Compound	Symmetry	System	Theory	Remark	Calculated band gap [eV]	measured
(010)-oriented Pb2SeTe surface	C2/m, monoclinic	17.8 Å film	HSE06	-	1.25	bulk PbSe0.5Te0.5 (alloy, Fm-3m): band gap 0.3 eV (300 K, optical gap)
(010)-oriented TlI3 surface	Pnma, orthorhombic	6.2 Å film	r²SCAN	-	2.03	-
ilmenite-type SnTiO3	-	isolated sheet, 2 layers	HSE06	-	2.21	bulk SnTiO3 (R-3): band gap 1.82 eV (powder, diffuse reflectance)
HfPtSe3Te	Cm, monoclinic	isolated sheet, 1 layer	rVV10	-	0.00	-
(010)-oriented Hf2ZrIn3 surface	Cmmm, orthorhombic	19.7 Å film	optB88-vdW	-	0.00	-
(001)-oriented Pt6Pd5Ga surface	Immm, orthorhombic	17.5 Å film	PBEsol	-	0.00	-
Mg3S2Se	Cm, monoclinic	-	HSEsol	-	3.86	-
(11-20)-oriented CsBiSTe surface	R3m, rhombohedral	8.7 Å film	sX-LDA	-	2.04	-
CeRu2P2	I4/mmm	(100) surface, 8.0 Å film	PBEsol	-	0.00	-
AuPd2InSn2	P-3m1, trigonal	-	optPBE-vdW	-	0.00	-
Cs2TlRuF6	Fm-3m, cubic	-	mBEEF	-	0.00	-
(11-20)-oriented GaAl3PSb3 surface	R3m, rhombohedral	6.4 Å film	HSE03+SOC	-	0.51	-
(001)-oriented Sr2VN3 surface	C2/c, monoclinic	6.1 Å film	HISS+SOC	-	3.09	-
Ag4Zn	C2/m, monoclinic	-	BLYP	-	0.00	-
wurtzite-stannite Cu2ZnGeS4	Pmn21, orthorhombic	-	M05-2X	-	4.72	band gap 2.25 eV (wurtz-stannite, direct)
(110)-oriented RhAl8 surface	I4/mmm, tetragonal	11.9 Å film	r²SCAN	-	0.00	-
Ru2Co5	-	(0001) slab, about 14 Å thick ({111} on the underlying cubic axes), with Ir for the outermost Ru	HSE06	-	0.00	-
(110)-oriented CsHSe surface	P21/m, monoclinic	10.8 Å film	LDA	-	2.44	-
(010)-oriented Mg2Cd3S5 surface	Imm2, orthorhombic	10.2 Å film	LDA	-	1.90	-
Sc3Hf2ZrN6	C2/m, monoclinic	-	optB88-vdW	-	0.00	-
Mo2SiGe3	Cm	(010) surface, 9.8 Å film	HSE06	-	0.00	-
Rb3AuI2	I4/mmm, tetragonal	-	r²SCAN	-	3.34	-
(110)-oriented ScAuZnIn surface	F-43m, cubic	9.4 Å film	HSE06	-	0.00	-
VPt4S3Se7	Cm	sheet, 2 layers	rVV10	doubtful: the gap is so narrow that the bands may be crossed or inverted	0.14	-